First-principles data

With SG4, we obtain for BeMg3S2Te2 (space group R3m) a cell volume per atom of 24.8 Å³/atom.
Calculations on triclinic La2AgAuO4 (space group P-1) with r2SCAN meta-GGA yield a cell volume per atom of 18.3 Å³/atom.
With HSE06 hybrid DFT, we obtain for Ag2HgGeSSe3 (space group Cm) a cell volume per atom of 25.8 Å³/atom.
Measurements on C6H8N2O2 (P21/c) at ambient pressure find a volume of 9.13 Å³/atom (100 K, diffraction). Calculations on monoclinic C6H8N2O2 (space group P2_1/c) (P = 3 GPa) with BEEF-vdW yield a cell volume per atom of 8.2 Å³/atom.
With r2SCAN meta-GGA, we obtain for tetragonal PdNiSi (space group P4/nmm) a cell volume per atom of 12.6 Å³/atom.
With r2SCAN meta-GGA, we obtain for tetragonal W3MoO12 (space group I4mm) (under uniaxial strain of -1.2% in the [100] direction) a cell volume per atom of 14.0 Å³/atom.
With r2SCAN meta-GGA, we obtain for Pb2CN2Cl2 (space group C2/m) a cell volume per atom of 21.5 Å³/atom.
As measured, unstrained Cu (Fm-3m) has a volume of 11.81 Å³/atom (diffraction). With GFN1-xTB (tight binding), we obtain for fcc Cu (under uniaxial strain of +1.5% in the [001] direction) a cell volume per atom of 14.0 Å³/atom.